DFT results

crystal	symmetry	case	measured	theory	remark	result
Ba2Ag2SeTeF2	#99	-1.5% biaxial strain in the (100) plane	-	DFT-HSE06	-	calculated smallest valence-to-conduction band gap at the same k-point 2.194 eV; energy relative to the unstrained structure 3.019 meV/atom; average in-plane stress (σ_xx + σ_yy)/2 (tensile > 0) -1.371 GPa
barium zincate	#63	at 8 GPa	-	PET-OMat-S (machine-learned potential)	-	lowest Γ-point phonon frequency excluding acoustic modes (imaginary reported as negative) 89.31 cm⁻¹
Ba2AgAu intermetallic	#156	-	-	DFT-r2SCAN	-	crystallographic density D_x 5.510 g/cm³; average nearest-neighbor distance 3.022 Å; a-axis lattice constant 4.785 Å; length of lattice vector c 8.808 Å; average Ag-site bond length (3 nearest neighbors) 2.895 Å
zinc tin nitride	#160	-	-	DFT-PBEsol	-	lowest Γ-point phonon frequency excluding acoustic modes (imaginary reported as negative) 91.64 cm⁻¹; κ_l,avg (300 K) 47.59 W/mK; in-plane (⊥ c) lattice thermal conductivity at 300 K 54.69 W/mK; κ_l,avg (300 K, no isotope scattering) 55.80 W/mK
MgAs2S6	#12	-	-	DFT (LDA)	doubtful: it includes the strain energy of another functional's geometry	formation energy from the elements -0.27 eV per atom
SrRh2As2 (strontium rhodium arsenide)	#154	-	-	DFT-PBEsol	without LO-TO splitting	ω_max(Γ) 326 cm⁻¹
CaScCu2Si2 (calcium scandium copper silicide)	#164	on the lattice of CaScCu2Ga2	-	HSE12	-	calculated band gap E_g 0.00 eV
BaSrAgBi intermetallic	#216	at 2 GPa	-	BLYP	-	lowest Γ-point phonon frequency excluding acoustic modes (imaginary reported as negative) 57.21 cm⁻¹
chalcopyrite cadmium tin arsenide	-	-0.5% biaxial strain in the (100) plane	-	PET-OMat-S (machine-learned potential)	-	lowest Γ-point phonon frequency excluding acoustic modes (imaginary reported as negative) 31.84 cm⁻¹
RuIrGa2 intermetallic	#123	-	-	DFT-PBEsol	doubtful: the average over energy may be far from the value at the Fermi level itself, and can even change the other way	electronic density of states near the Fermi level (within about 0.2 eV) 0.460 states/eV per atom
Ca2FeCo3Si2P2	#5	+2.4% biaxial strain in the (001) plane	-	mTASK	-	electronic density of states near the Fermi level (within about 0.2 eV) 0.419 states/eV per atom
ordered ZrSe0.25S0.75	#107	-	-	DFT-PBEsol	-	formation energy from the elements -1.53 eV per atom
Ta3Al5 intermetallic	#47	-	-	MACE-MPA-0 (machine-learned potential)	-	formation energy from the elements -0.23 eV per atom
tribarium silicate	#215	-	-	DFT-PBEsol	-	bulk modulus B 82 GPa
Hg3ZnS2Te2	#25	+2.4% biaxial strain in the (001) plane, other dimensions held	-	DFT-HSE06	-	calculated smallest valence-to-conduction band gap at the same k-point 0.158 eV
Al4N3P	I-42m	-	-	DFT-PBEsol	-	bulk modulus B 157 GPa
ZrTi2O	Cmmm	-	-	DFT (LDA)	-	electronic density of states near the Fermi level (within about 0.2 eV) 0.619 states/eV per atom; avg. Fermi velocity v_F 3.100 10⁵ m/s
La3NOSe2	C2/m	-	-	N12	doubtful: it includes the strain energy of another functional's geometry	formation energy from the elements -2.22 eV per atom
SrPdCd4 intermetallic	#187	-	-	DFT-HSE06	-	formation energy from the elements -0.39 eV per atom
AuCd intermetallic	#123	-	AuCd (Pm-3m): volume = 18.30 Å³/atom (diffraction)	AM05	-	cell volume per atom 18.3 Å^3/atom
AlIn3Se4	Pm-3m	-	-	PET-OMat-S (machine-learned potential)	-	shear modulus (VRH average) 17.83 GPa; Young's modulus (Voigt–Reuss–Hill average) 48.82 GPa; single-crystal elastic constant C11 83.61 GPa; single-crystal elastic constant C12 51.27 GPa; single-crystal elastic constant C44 19.04 GPa; Poisson's ratio (Voigt–Reuss–Hill average) 0.369
HAlSe2	#8	-	-	PET-OMAD-S (machine-learned potential)	-	cell volume per atom 19.1 Å^3/atom
LaSc2Ga3 intermetallic	#123	-	-	DFT-HSE06	-	lowest Γ-point phonon frequency excluding acoustic modes (imaginary reported as negative) 77.20 cm⁻¹
PtNi3Ge2 (platinum nickel germanide)	#99	-	-	PET-OMat-S (machine-learned potential)	-	bulk modulus B 173 GPa
CdTlSbTe	#160	-	-	DFT-r2SCAN	without LO-TO splitting	ω_max(Γ) 148 cm⁻¹
Pb5SSe3Te	I4mm	-2.25% uniaxial strain along [001]	-	DFT-HSE06	-	a-axis lattice constant 4.401 Å; length of lattice vector c 30.72 Å; crystallographic density D_x 7.997 g/cm³; average nearest-neighbor distance 2.982 Å; distance from tellurium to the closest atom in its first coordination shell 3.120 Å; first-shell Te bond distance (max.) 3.225 Å
LuTiNO2	I212121	-	-	rVV10	-	cell volume per atom 11.7 Å^3/atom
EuInAlGe2	P3m1	-	-	DFT-r2SCAN	-	single-crystal elastic constant C33 85.66 GPa; single-crystal elastic constant C44 33.16 GPa; largest on-site spin moment 6.864 Bohr magnetons; Poisson's ratio (Voigt–Reuss–Hill average) 0.245; polycrystalline longitudinal sound velocity 4.097 km/s; polycrystalline transverse sound velocity 2.380 km/s
B2NP	#26	-3.6% biaxial strain in the (100) plane, other dimensions held	-	GAM	-	calculated smallest valence-to-conduction band gap at the same k-point 0.829 eV
La4NiPt3Bi4 intermetallic	#215	-	-	HISS+SOC	-	cell volume per atom 26.7 Å^3/atom
MgAg2TiS4	I-42m	-	-	SevenNet-l3i5 (machine-learned potential)	-	formation energy from the elements -0.84 eV per atom
Fr2CaH4 (francium calcium hydride)	#139	-	-	r2SCAN+SOC	-	formation energy from the elements -0.41 eV per atom